DFT results

Compound, Space group, Case, Theory, Result, experiment
Re3Fe2Si3(21-30) surface, P63/mcm, -, r2SCAN meta-GGA, surface energy 2.39 J/m², -
zinc-blende AlSb(110) surface, -, -, band alignment in G0W0 (on r2SCAN's bands), ionisation energy by G0W0 5.70 eV, ionisation energy 5.22 eV ((110) face)
Ca2ZrO4, Pbca, -, "PBEsol, at the ground state's structure", estimated depth of Ce³⁺'s 5d level below the conduction band 0.19 eV, -
Cu3AsTe4, I-42m, -, r2SCAN+rVV10, density 6.17 g/cm³; energy above competing phases 10 meV/atom; cohesive energy 3.21 eV/atom; states at Fermi level 0.28 per eV per atom, -
Nb5Sn, Cmmm, (151) surface, r2SCAN meta-GGA, work function 4.22 eV, -
BaSr2O3, Immm, -, HSE06 hybrid DFT, calculated least direct gap 3.93 eV, -
CrGeO4, I41md, -, HSE06 hybrid DFT, energy of formation -1.78 eV per atom, -
RbCd(NO3)Cl2, P63/mmc, -, r2SCAN+rVV10, energy of formation -1.21 eV per atom, -
ordered Ga0.5Al0.5N, P3m1, -, HSE06 hybrid DFT, calculated least direct gap 4.25 eV; calculated band gap with spin-orbit coupling 4.24 eV, -
ZnInAlSe4(100) surface, I-4, -, r2SCAN+rVV10, surface energy 0.64 J/m², -
RbScO2, P63/mmc, -, "r2SCAN, without spin-orbit coupling, over all directions", mean electron mass 0.69 electron masses, -
CdAl4As4Se, R3m, -, r2SCAN meta-GGA, bulk modulus 70 GPa, -
Ag2BeSiTe4, I-4, -, r2SCAN+rVV10, binding energy of a hydrogen-like donor 41.2 meV; orbital radius of a hydrogen-like donor 16.3 Å; static permittivity that screens a point charge 10.6, -
Sc32GeSb31, Im-3m, -, r2SCAN meta-GGA, energy of formation -0.66 eV per atom, -
LiTi3Te6, P-31m, -, r2SCAN+rVV10, shear modulus 23 GPa; Young's modulus 55 GPa, -
BiAl(BO3)2, R-3, -, r2SCAN+rVV10, density 5.81 g/cm³; energy above competing phases 6 meV/atom; cohesive energy 6.13 eV/atom, -